We ran PBEsol on Mg2FeNiF8 (Immm, no. 71) and found that its density ρ is 3.890 g/cm³, its average nearest-neighbor distance is 1.991 Å, its a is 6.225 Å, its unit cell dimension b is 6.569 Å, its cell length c is 6.578 Å and its average distance from Ni to its 6 nearest neighbors is 2.016 Å.
Measurements on LiCl (Fm-3m) find a static permittivity of 11.8 (single crystal, 293 K, at 1 kHz). We ran PBE on rocksalt lithium chloride (Fm-3m, no. 225) and found that its static dielectric constant κ is 14.8.
Experimentally, bulk NiWO4 (monoclinic wolframite, P2/c) has a band gap of 3.0 eV (powder, 300 K, optical absorption). When the (001) face of NiWO4 (nickel tungsten oxide) (P2/c, no. 13) (9.8 Å slab) is calculated with HSE06, the theoretical Eg is 3.08 eV.
We ran PBEsol on a (10-10) thin film of NiTe (nickel monotelluride) (~14 Å thick, outermost Te replaced by S) and found that its average nearest-neighbor distance is 2.531 Å, its thickness t measured between outermost atomic centres is 11.58 Å and its minimum distance d_min from a substitution site to any atom in the rest of the slab is 2.465 Å.